* Ru2Si (space group Fm-3m): optB88-vdW lowest optical phonon at the zone centre (negative if imaginary) 185.6 cm⁻¹
* YTiRuAg (space group P4mm): PBEsol (remark: without LO-TO splitting) highest zone-center phonon frequency 272 cm⁻¹
* Al6AsPS4 (space group C2/m): r²SCAN lowest optical phonon at the zone centre (negative if imaginary) 57.34 cm⁻¹
* 3R-MoS2 (space group R3m): r2SCAN+rVV10 density 4.909 g/cm³, mean distance to the nearest neighbour 2.404 Å, lattice constant a 3.175 Å, lattice constant c 18.61 Å, mean distance from the S site to its 3 nearest neighbours 2.404 Å [experiment: density 5.0098 g/cm³ (3R, single crystal), a = 3.163, c = 18.37 Å (diffraction)]
* Mo2IrNi (space group Cmmm): PBEsol+SOC density of states within about 0.2 eV of the Fermi level 0.832 states/eV per atom
* TiP2O6F2 (space group P-3m1): SevenNet-l3i5+D3(BJ) (machine-learned potential) volume 13 Å³ per atom
* ordered Rb0.5K0.5MgP (space group P4mm): MS2 calculated smallest direct gap 2.241 eV
* ordered Ba0.25Sr0.5Ca0.25Te (space group Cmmm): PBEsol static dielectric constant 12
* Sn2Bi2Te5 (space group P-3m1): rVV10 mean electron effective mass 0.12 electron masses
* ZrCdCu (space group P-6m2): AM05+SOC volume 17 Å³ per atom
* Al6PAs5 (space group P3m1): PBEsol+D3(BJ) calculated smallest direct gap 1.702 eV
* Pb3GeSn2 (space group P3m1): HSE06 (remark: without LO-TO splitting) highest zone-center phonon frequency 199 cm⁻¹
* ordered ZnSe0.25S0.5Te0.25 (space group I-4), (100) in-plane biaxial strain of +1%: PBEsol lowest optical phonon at the zone centre (negative if imaginary) 70.55 cm⁻¹, mean electronic relative permittivity 7.281, long-wavelength refractive index (mean over directions) 2.698
* NiAg2In4 (space group R-3m): SevenNet-0 (machine-learned potential) formation energy 0.0 eV per atom
* HfPtZn2 (space group F-43m): PBEsol volume 16 Å³ per atom
* ordered BeSe0.75S0.25 (space group I4mm): r2SCAN+D3(BJ) formation energy -0.9 eV per atom